Within DFT (r2SCAN), AlMnNi in I4mm is found to have a formation energy of -0.37 eV/atom.

PtS<sub>2</sub>Zn in Pnnm was studied in r2SCAN+rVV10, where its formation energy equals -0.65 eV/atom.

Ge<sub>4</sub>Sr in R-3m was studied in r2SCAN+rVV10, where its formation energy equals -0.33 eV/atom.

CdFe<sub>3</sub>Ir in P-1 was studied in DFT (r2SCAN), where its formation energy equals -0.03 eV/atom.

Ir<sub>4</sub>ZnZr in P4/mmm was studied in DFT (r2SCAN), where its formation energy equals -0.57 eV/atom.

Experimentally, MgSe (phase not stated) has a formation enthalpy of -272.9 kJ/mol. MgSe in P42/mnm was studied in DFT (r2SCAN), where its formation energy equals -1.44 eV/atom.

Within r2SCAN+U, AlCuFeLiO<sub>4</sub> in P3m1 is found to have a formation energy of -2.13 eV/atom.

BaCoGaN<sub>2</sub> in P2<sub>1</sub> was studied in DFT (r2SCAN), where its formation energy equals -0.49 eV/atom.

Within DFT (r2SCAN), Ni11S24 in P2/m is found to have a formation energy of -0.38 eV/atom.

GaGe<sub>2</sub>InTe in Imma was studied in r2SCAN+rVV10, where its formation energy equals -0.12 eV/atom.

Within DFT (r2SCAN), O<sub>4</sub>ReTi in Cmmm is found to have a formation energy of -2.41 eV/atom.

Within r2SCAN+rVV10, OsRhS<sub>5</sub>Y in C2/m is found to have a formation energy of -1.07 eV/atom.

CrSi4O11 in P21 was studied in r2SCAN+U+rVV10, where its formation energy equals -2.63 eV/atom.

BrSbSe<sub>2</sub>Zn<sub>4</sub> in I-42m was studied in r2SCANh, where its formation energy equals -0.65 eV/atom.

Within r2SCAN+rVV10, NiPtS<sub>2</sub> in Pmmm is found to have a formation energy of -0.48 eV/atom.

Within r2SCAN+rVV10, perovskite CaO<sub>3</sub>Pb is found to have a formation energy of -2.01 eV/atom.

BaGa<sub>2</sub>GeTe<sub>5</sub> in P-1 was studied in DFT (r2SCAN), where its formation energy equals -0.73 eV/atom.

AuGaS<sub>4</sub>Ti in P2<sub>1</sub>/c was studied in r2SCAN+rVV10, where its formation energy equals -0.93 eV/atom.

When O5PV (phase not stated) is measured, the formation enthalpy is -1658.5 kJ/mol (298 K). O<sub>5</sub>PV in P-1 was studied in DFT (r2SCAN), where its formation energy equals -2.25 eV/atom.

BaBe<sub>4</sub>CaP<sub>4</sub> in Cmmm was studied in DFT (r2SCAN), where its formation energy equals -0.81 eV/atom.

Cu<sub>5</sub>LaSi in Pnma was studied in DFT (r2SCAN), where its formation energy equals -0.23 eV/atom.

Ba<sub>2</sub>CaRuSb<sub>3</sub> in P-1 was studied in DFT (r2SCAN), where its formation energy equals -0.93 eV/atom.

Hf<sub>3</sub>Sn in Pm-3m was studied in DFT (r2SCAN), where its formation energy equals -0.27 eV/atom.

GaSbSn<sub>2</sub> in Pmn2<sub>1</sub> was studied in r2SCAN+rVV10, where its formation energy equals -0.08 eV/atom.

Within r2SCAN+U, Cu<sub>4</sub>La<sub>4</sub>O<sub>9</sub> in Pmm2 is found to have a formation energy of -2.49 eV/atom.

Within r2SCANh, O<sub>6</sub>ScSr<sub>3</sub>Ti in R-3c is found to have a formation energy of -3.30 eV/atom.

As measured, BeS (F-43m) has a formation enthalpy of -233 kJ/mol (298 K, thermochemical tables). B3 BeS was studied in DFT (r2SCAN), where its formation energy equals -1.22 eV/atom.

Within DFT (r2SCAN), LaPd2VO6 in P42/nbc is found to have a formation energy of -2.01 eV/atom.

VWSi2 in P21 was studied in DFT (r2SCAN), where its formation energy equals -0.33 eV/atom.

orthorhombic perovskite NaO<sub>3</sub>Os was studied in DFT (r2SCAN), where its formation energy equals -1.44 eV/atom.

As measured, InNi3 (P63/mmc) has a formation enthalpy of -0.122 eV per atom (at 298 K). Within DFT (PBEsol), D019 InNi<sub>3</sub> is found to have a formation energy of -0.09 eV/atom.

Within DFT (r2SCAN), CaIn<sub>2</sub> in P6<sub>3</sub>/mmc is found to have a formation energy of -0.59 eV/atom.